At the DFT-PBEsol level, Ga5P2AsSb2 (space group Imm2, #44) shows a lowest ω_opt(Γ) (< 0 if imaginary) of 45.48 cm^-1. At the DFT-PBEsol level, Nb3As2 (space group P4/m) shows a N(E) within ~0.4 eV of EF of 0.570 states/eV per atom. According to DFT-PBEsol, Ca2PH (space group P4/nmm, #129) has an atomic volume of 18.4 A^3/atom. At the SevenNet-l3i5+D3(BJ) (machine-learned potential) level, C18Br6 (space group Fdd2) (at 1.5 GPa) shows an atomic volume of 17.7 A^3/atom. Experiment gives C18Br6 (Fdd2) at ambient pressure a volume of 19.28 Å³/atom (150 K, diffraction). According to DFT-r2SCAN, W3B4 (space group Immm, #71) has a N(E) within ~0.2 eV of EF of 0.359 states/eV per atom. According to DFT-HSE06, PbZn2O3 (space group Immm, #71) (same cell size and shape as BaZn2O3) has a calculated direct gap Eg,dir of 2.963 eV, a G_Hill of 40.18 GPa, an isotropic Young's modulus in the Voigt–Reuss–Hill (VRH) scheme of 107.2 GPa, a Poisson's ratio (Voigt–Reuss–Hill average) of 0.334, a longitudinal wave velocity of the polycrystalline aggregate of 4.482 km/s and a transverse elastic wave velocity in the polycrystal of 2.237 km/s. At the DFT-PBEsol level, ecandrewsite (zinc metatitanate) ([0001] axis strained uniaxially by +0.5%) (remark: doubtful) shows an effective mass of electrons of 3.17 m_0. At the DFT-HSE06 level, Hf3Ta2AlC2 (space group P3m1, #156) shows a calculated bandgap energy of 0.00 eV. At the DFT-HSE06 level, cesium manganese bromide (CsMnBr3) (space group P6_3/mmc, #194) ((0001) biaxial strain, ε = +2%) (remark: not the ground state) shows a hole effective mass (harmonic mean over directions) of 1.069 m_0 and a largest single-site spin moment (m_max) of 4.620 μB. Experimentally, unstrained CsMnBr3 (CsNiCl3 type, P63/mmc) has an ordered moment of 3.5 μB (for Mn, 4.5 K). At the mBEEF level, Sn4Pb2STe5 (space group P3m1, #156) (uniaxially strained by +3% along [11-20], zero transverse strain) (remark: doubtful: the cells may differ in a second way, such as a distortion that only some of them made, so their differences needn't come from the stated change) shows a calculated bandgap energy of 0.49 eV. At the DFT (LDA) level, LiMnAu2 (space group Fm-3m, #225) (AFM ↑↑↓↓) shows a largest single-site spin moment (m_max) of 3.699 μB. According to HSE06+D3, C20H16 (space group P-1) has a calculated bandgap energy of 3.82 eV.